{"compound": "ZrTiO4", "space_group": "Pmc21", "experiment": "ZrTiO4 (orthorhombic, Pbcn): density 5.15 g/cm³ (theoretical density from unit cell)", "method": "PBEsol", "a-axis length [Å]": 3.853, "b lattice parameter [Å]": 9.356, "lattice parameter c [Å]": 6.126, "density ρ [g/cc]": 3.054, "average nearest-neighbor distance [Å]": 1.893, "mean interatomic distance between zirconium and its 5 nearest neighbouring atoms [Å]": 2.023}
{"compound": "CrSBr (chromium thiobromide)", "space_group": "#59", "system": "nanosheet, layer count 2", "experiment": "CrSBr (Pmmn): optical gap 1.32 eV (film, 15 layers, 4 K, micro-photoluminescence)", "method": "rev-vdW-DF2", "calculated band gap [eV]": 0.34}
{"compound": "Mg₃NP(100) surface", "space_group": "#62", "system": "8.9 Å thick film", "method": "PBE", "surface energy σ [J m-2]": 1.04}
{"compound": "InGaAl2O6", "space_group": "P-3m1", "system": "(10-10) surface, 5.5 Å film", "method": "HSE06@PBE", "IP [eV]": 7.57}
{"compound": "fluorite-type CoSi2", "space_group": "Fm-3m", "system": "neutral Co interstitial, 24-atom cell", "method": "PBE", "maximum displacement of a host atom from its unrelaxed position [Å]": 0.096}
{"compound": "MgHf2O5", "space_group": "Cmcm", "system": "(001) surface, 15.5 Å film", "method": "PBEsol", "IP [eV]": 5.44}
{"compound": "lautite (CuAsS)", "system": "Si replacing As (Si_As), site fraction 1/8", "method": "PBEsol", "electronic density of states near the Fermi level (within about 0.4 eV) [states/eV per atom]": 0.189}
{"compound": "3C-carborundum(110) surface", "space_group": "#216", "system": "12.3 Å slab, dangling bonds saturated with H", "method": "optB88-vdW", "excess energy per unit surface area vs. the bulk and free H₂ molecules [J m-2]": 0.013}
{"compound": "hexagonal zinc telluride(112̄0) surface", "space_group": "#186", "system": "8.7 Å thick film", "experiment": "ZnTe (F-43m): surface energy 0.56 J/m² ((110) face, fracture energy, fracture experiments)", "method": "SevenNet-l3i5 (machine-learned potential)", "surface energy σ [J m-2]": 0.19}
{"compound": "Ga₃Te₂Se", "space_group": "#12", "method": "PET-OMAD-S+D3(BJ) (machine-learned potential)", "bulk modulus B [GPa]": 30}
{"compound": "ordered In₀.₅Ga₀.₅Te₀.₅Se₀.₂₅S₀.₂₅", "system": "nanosheet", "method": "r2SCAN", "mixing energy relative to isostructural In₄Te₂SeS and Ga₄Te₂SeS sheets [meV/atom]": 9.445}
{"compound": "Sc₄YN₅", "space_group": "#12", "system": "C replacing N (C_N) (next to 4 Sc and 2 Y), 6.67% C doping", "method": "r2SCAN", "remark": "doubtful", "M_tot per cell [μ_B]": 0.407, "maximum site-projected spin moment [μ_B]": 0.179}
{"compound": "Pd₂SeO", "space_group": "#69", "method": "PBEsol", "formation enthalpy [eV atom⁻¹]": -0.23}
{"compound": "Be3Ni", "space_group": "I4/mmm", "system": "(100) surface, 6.3 Å film", "method": "PBEsol", "electronic density of states near the Fermi level (within about 0.2 eV) [states/eV per atom]": 0.430}
{"compound": "MnNbAs₂", "space_group": "#164", "method": "PBEsol", "V/N [Å³ per atom]": 15.9}
{"compound": "CaTiO₃ (calcium titanium trioxide)", "space_group": "#148", "method": "r2SCAN+rVV10", "remark": "doubtful", "electron effective mass [mₑ]": 2.83}
{"compound": "Hf₂CN", "space_group": "#10", "system": "H replacing N (H_N) (site 1 of 2), site fraction 1/6", "method": "PBEsol", "substitution energy E_sub [eV]": 2.91}
{"compound": "CuAu-type NiPt", "experiment": "Ni0.5Pt0.5 (alloy, Fm-3m): saturation moment per atom 0.22 μB (average moment per atom)", "method": "AM05", "magnetic moment per atom [μB/atom]": 0.52}
{"compound": "ordered In₀.₄Al₀.₆P₀.₄As₀.₆(112̄0) surface", "space_group": "#160", "system": "4.1 Å thick film", "method": "PBEsol", "average nearest-neighbor distance [Å]": 2.389, "slab thickness between the outermost nuclei [Å]": 2.891, "minimum nearest-neighbour distance [Å]": 2.296}
{"compound": "Ti₃CN₂", "space_group": "#164", "method": "PBE", "second-order elastic constant C33 [GPa]": 500.7, "second-order elastic constant C44 [GPa]": 201.3}
{"compound": "Cr₃Si (trichromium silicide)", "space_group": "#225", "system": "(110) face, 6.0 Å thick film", "experiment": "Cr3Si (phase not stated): work function 3.23 eV (1400 K, thermionic emission)", "method": "PBE", "remark": "doubtful", "workfunction [eV]": 4.50}
{"compound": "WSeS", "space_group": "C2/m", "system": "sheet, 1 layer", "method": "LDA", "EA [eV]": 3.81}
{"compound": "1T-tantalum disulphide", "experiment": "a = 3.365, c = 5.897 Å (1T, subcell of a superstructure)", "method": "r2SCAN+D3(BJ)", "a-axis length [Å]": 3.364, "lattice parameter c [Å]": 5.916}
{"compound": "Sb2Se2S", "space_group": "Pnma", "method": "MACE-MPA-0+D3(BJ) (machine-learned potential)", "G_VRH [GPa]": 12.54, "Young's modulus E in the Hill approximation [GPa]": 32.34, "highest phonon frequency at q = 0 for the cell used in the calculation [cm^-1]": 248.2, "ΔH_mix relative to Sb₂Se₃ (Pnma) and Sb₂S₃ (Pnma) [meV/atom]": 9.793, "Hill-averaged Poisson ratio": 0.290}